Simulation summary

Crystal; Space group; Case; expt.; Functional; Remark; Result
Ti2CrMoAl12; P4/mmm; +2.25% uniaxial strain along [100]; -; r²SCAN; -; "mean density of states in a window of roughly ±0.4 eV centred on E_F 0.325 states/eV per atom; spin polarization near E_F -13.21 %; largest on-site spin moment 2.722 μB"
pentaniobium trisilicide; No. 140; +3% biaxial strain in the (001) plane; -; WC; -; mean density of states in a window of roughly ±0.4 eV centred on E_F 0.462 states/eV per atom
MnNbC; No. 30; +3.6% uniaxial strain along [001]; -; r²SCAN; -; "mean density of states in a window of roughly ±0.4 eV centred on E_F 0.451 states/eV per atom; spin polarization near E_F 4.86 %; largest on-site spin moment 2.507 μB"
CoTiSi; No. 62; -; -; rVV10; doubtful: the average over energy may be far from the value at the Fermi level itself, and can even change the other way; mean density of states in a window of roughly ±0.4 eV centred on E_F 0.805 states/eV per atom
AlFe2Mo; No. 139; -4.5% biaxial strain in the (001) plane; -; r²SCAN; doubtful; mean density of states in a window of roughly ±0.4 eV centred on E_F 0.575 states/eV per atom
Co5CuS8; No. 216; -; -; PBEsol; -; mean density of states in a window of roughly ±0.4 eV centred on E_F 0.556 states/eV per atom
ordered W0.6Mo0.4Si2; No. 69; -; -; optB88-vdW; -; mean density of states in a window of roughly ±0.4 eV centred on E_F 0.114 states/eV per atom
NbSiC2; No. 160; -; -; SCAN; -; mean density of states in a window of roughly ±0.4 eV centred on E_F 0.378 states/eV per atom
TiMoS4; No. 164; -1.5% biaxial strain in the (0001) plane; -; PBE+D3(BJ); doubtful: the average over energy may be far from the value at the Fermi level itself, and can even change the other way; mean density of states in a window of roughly ±0.4 eV centred on E_F 0.192 states/eV per atom
Cr3MoO12; P4mm; -; -; PBE; -; mean density of states in a window of roughly ±0.4 eV centred on E_F 0.200 states/eV per atom
Al2RuLa3O9; No. 123; -; -; PBE; -; "mean density of states in a window of roughly ±0.4 eV centred on E_F 0.182 states/eV per atom; spin polarization near E_F -8.18 %"
Co6NbGe6; No. 191; -; -; PBEsol; -; mean density of states in a window of roughly ±0.4 eV centred on E_F 0.764 states/eV per atom
Mo3ReS8; P-6m2; +2% uniaxial strain along [11-20], other dimensions held; -; rev-vdW-DF2; -; mean density of states in a window of roughly ±0.4 eV centred on E_F 0.262 states/eV per atom
Ru2WNbO8; No. 10; +1.6% biaxial strain in the (100) plane; -; r²SCAN; -; mean density of states in a window of roughly ±0.4 eV centred on E_F 0.549 states/eV per atom
In4AlGa3N7Sb; Pm; -; -; PBE; -; mean density of states in a window of roughly ±0.4 eV centred on E_F 0.075 states/eV per atom
TaNBr; P-3m1; -; -; LDA; -; mean density of states in a window of roughly ±0.4 eV centred on E_F 0.515 states/eV per atom
CoCuNb2; No. 123; -; -; PBE; -; "mean density of states in a window of roughly ±0.4 eV centred on E_F 0.978 states/eV per atom; largest on-site spin moment 0.685 μB"
Ti7TaSi8; No. 47; -; -; LDA; -; mean density of states in a window of roughly ±0.4 eV centred on E_F 0.591 states/eV per atom
hexagonal Laves phase Fe2Nb; -; -4.5% biaxial strain in the (0001) plane; -; PBE; doubtful; "mean density of states in a window of roughly ±0.4 eV centred on E_F 1.200 states/eV per atom; spin polarization near E_F 9.71 %; largest on-site spin moment 0.832 μB"
MoGeSi; No. 62; -1.2% biaxial strain in the (001) plane; -; PBE; -; mean density of states in a window of roughly ±0.4 eV centred on E_F 0.119 states/eV per atom
MoIn8SSe6; No. 156; -; -; rVV10; -; mean density of states in a window of roughly ±0.4 eV centred on E_F 0.317 states/eV per atom
Mn2Ti Laves phase; -; -0.75% biaxial strain in the (0001) plane; -; LDA; -; "mean density of states in a window of roughly ±0.4 eV centred on E_F 1.319 states/eV per atom; E_strain 1.234 meV atom⁻¹; half-trace of the in-plane stress tensor (compression negative) -2.879 GPa"
BiLi4Ag2Sb; No. 129; +0.5% uniaxial strain along [100]; -; LDA; -; "mean density of states in a window of roughly ±0.4 eV centred on E_F 0.172 states/eV per atom; E_strain 0.042 meV atom⁻¹; uniaxial stress (tension positive) 0.388 GPa"
In6Au4K; No. 187; -; -; LAK; -; mean density of states in a window of roughly ±0.4 eV centred on E_F 0.325 states/eV per atom
Si8C7Ge; No. 6; -; -; PBEsol; -; mean density of states in a window of roughly ±0.4 eV centred on E_F 0.085 states/eV per atom
InB2P3; No. 63; -; -; r2SCAN+rVV10; -; mean density of states in a window of roughly ±0.4 eV centred on E_F 0.141 states/eV per atom
Ta3Ti3C4N2; No. 99; +3.6% shear strain between [110] and [001]; -; optB88-vdW; -; mean density of states in a window of roughly ±0.4 eV centred on E_F 0.364 states/eV per atom
Mo2CrN3; Cmc21; +1.2% biaxial strain in the (001) plane; -; PBEsol; -; "mean density of states in a window of roughly ±0.4 eV centred on E_F 0.636 states/eV per atom; E_strain 5.096 meV atom⁻¹; half-trace of the in-plane stress tensor (compression negative) 7.113 GPa"
Ni3CoSi8; No. 221; +1% biaxial strain in the (001) plane; -; r²SCAN; doubtful; mean density of states in a window of roughly ±0.4 eV centred on E_F 0.144 states/eV per atom
MnInO3; No. 62; -; MnInO3 (P63cm): ordered moment = 3.25 μB (for Mn, at 1.5 K, by neutron diffraction, on a powder); r²SCAN; -; "mean density of states in a window of roughly ±0.4 eV centred on E_F 0.146 states/eV per atom; spin polarization near E_F 99.05 %; largest on-site spin moment 3.387 μB"
rhombohedral antimony; No. 166; -; -; PBEsol+D3(BJ); doubtful; "mean density of states in a window of roughly ±0.4 eV centred on E_F 0.226 states/eV per atom; relative total energy (Pm-3m phase taken as zero) -34.10 meV atom⁻¹"
Ni2CoRuSi8; No. 65; +2.25% biaxial strain in the (001) plane, other dimensions held; -; LDA (VWN); -; mean density of states in a window of roughly ±0.4 eV centred on E_F 0.297 states/eV per atom